formula & space group & system & experiment & method & bulk modulus [GPa] \\
\hline
monoclinic Mg$_{4}$SSe$_{2}$Te & Pm, no. 6 & - & - & PET-OMat-S+D3(BJ) (machine-learned potential) & 47 \\
rhombohedral CdGa$_{2}$Li$_{2}$Sn & R3m, no. 160 & - & - & GGA-PBE & 35 \\
1T-platinum ditelluride & - & - & - & vdW-DF-cx & 66 \\
trigonal ordered SnBr$_{0.5}$I$_{1.5}$ & P3m1, no. 156 & - & - & PBE+D3(BJ) & 14 \\
rutile vanadium dioxide & - & - & VO2 (monoclinic M1, P21/c): bulk modulus 213 GPa (300 K, high-pressure powder XRD) & GGA-PBE & 226 \\
α-cesium lead iodide & Pm-3m, no. 221 & - & CsPbI3 (orthorhombic Pnma): bulk modulus 27.7 GPa (298 K, synchrotron XRD) & PET-MAD-S 1.6 (machine-learned potential) & 15 \\
trigonal Au$_{3}$CsSe$_{2}$ & P-3m1, no. 164 & cell parameters taken from CsAu$_{3}$S$_{2}$ & - & GGA-PBEsol & 17 \\
half-Heusler FeSbTa & - & - & - & GGA-PBE & 176 \\